Calculated properties

Cr2 Mo1 Si6 (C222, #21), +1% biaxial strain parallel to (010)
functional: PBEsol
volume: 12 A^3/atom

Co1 Pd1 (P-3m1, #164)
functional: PBE
volume: 13 A^3/atom

GeSi3O8 (P312), P312 order with 50% unlike pairs
functional: PBEsol
volume: 16 A^3/atom

Ba4 Co6 O13 Y2 (Fmmm, #69)
functional: PBE+U
volume: 15 A^3/atom

GeSc2SeTe3 (Imm2)
functional: LDA
volume: 26 A^3/atom

cubic CaTiO3 (Pm-3m), started as Cmmm
functional: rigid-ion Morse (force field)
volume: 11 A^3/atom
measured: CaTiO3 (Pnma): volume = 11.18 Å³/atom (diffraction)

SnS (P63/mmc)
functional: PET-MAD-S 1.6 (machine-learned potential)
volume: 25 A^3/atom
measured: SnS (Pnma): volume = 24.19 Å³/atom (diffraction)

Ca1 Hf2 O6 Sr1 (Fm-3m, #225)
functional: PBEsol
volume: 14 A^3/atom

Mg2Cu3O5 (I-4m2), at 12 GPa
functional: PET-OMat-S (machine-learned potential)
volume: 10 A^3/atom

Al1 Ga2 N3 (P63mc, #186), -2% biaxial strain parallel to (10-10)
functional: MACE-MPA-0 (machine-learned potential)
volume: 11 A^3/atom

Cu3 In2 Ni3 (R3m, #160), under 3 GPa
functional: PBEsol
volume: 13 A^3/atom

O6 Si2 Ti1 (C222, #21), -0.75% biaxial strain parallel to (001)
functional: r2SCAN
volume: 16 A^3/atom

La3 Sn1 (Pm-3m, #221)
functional: r2SCAN
volume: 32 A^3/atom
measured: volume = 33.65 Å³/atom (diffraction)

In2SbBi (P4mm)
functional: PBE+D3(BJ)
volume: 29 A^3/atom

Br2 Cs1 I1 Sn1 (Amm2, #38)
functional: PBEsol
volume: 41 A^3/atom

PbSiC2 (Pmm2), at 1 GPa
functional: rev-vdW-DF2
volume: 15 A^3/atom

Lu1 O4 Ta1 (P-4m2, #115)
functional: LAK
volume: 11 A^3/atom
measured: Lu1 O4 Ta1 (P2/c): volume = 11.92 Å³/atom (diffraction)

K3RbO2 (Pn-3m), at 4 GPa
functional: r2SCAN
volume: 20 A^3/atom

As1 Ga1 In1 Sb1 (R3m, #160)
functional: PBEsol
volume: 28 A^3/atom

Ba3 O9 Sn2 Zr1 (P4/mmm, #123), +0.5% axial strain in the [001] direction
functional: PET-OMat-S+D3(BJ) (machine-learned potential)
volume: 15 A^3/atom

Br4 F2 Mg3 (I4/mmm, #139)
functional: PET-MAD-S 1.6 (machine-learned potential)
volume: 25 A^3/atom

ordered W0.5Mo0.5O3 (P21/m, #11)
functional: r²SCAN+rVV10
volume: 12 A^3/atom

B2 CoAl
functional: PBE
volume: 12 A^3/atom

Mg2AlNbO6 (R3), R3 order with 23% unlike pairs
functional: PBE
volume: 10 A^3/atom

Hg1 Pd5 (P3m1, #156), +0.5% biaxial strain parallel to (11-20)
functional: SevenNet-0 (machine-learned potential)
volume: 17 A^3/atom

Mo2 Re1 S8 V1 (Pmm2, #25), +2% biaxial strain parallel to (010)
functional: PBE+D3(BJ)
volume: 17 A^3/atom

As2 In1 Tl1 (P4/mmm, #123)
functional: PBE
volume: 27 A^3/atom

Hf1 N6 Ti2 Zr3 (P-3m1, #164), +2% axial strain in the [11-20] direction
functional: SevenNet-l3i5 (machine-learned potential)
volume: 11 A^3/atom

theta-Al2O3, -0.8% biaxial strain parallel to (001)
functional: PBEsol
volume: 9 A^3/atom
measured: unstrained Al2O3 (C2/m): volume = 9.37 Å³/atom (diffraction)

B1 In1 N2 (R3m, #160), under 5 GPa
functional: PBEsol
volume: 10 A^3/atom

GaScInN3 (P3m1)
functional: SevenNet-l3i5 (machine-learned potential)
volume: 12 A^3/atom

O3 Sr1 Ti1 (Amm2, #38)
functional: PBEsol
volume: 12 A^3/atom
measured: O3 Sr1 Ti1 (Pm-3m): volume = 11.91 Å³/atom (diffraction)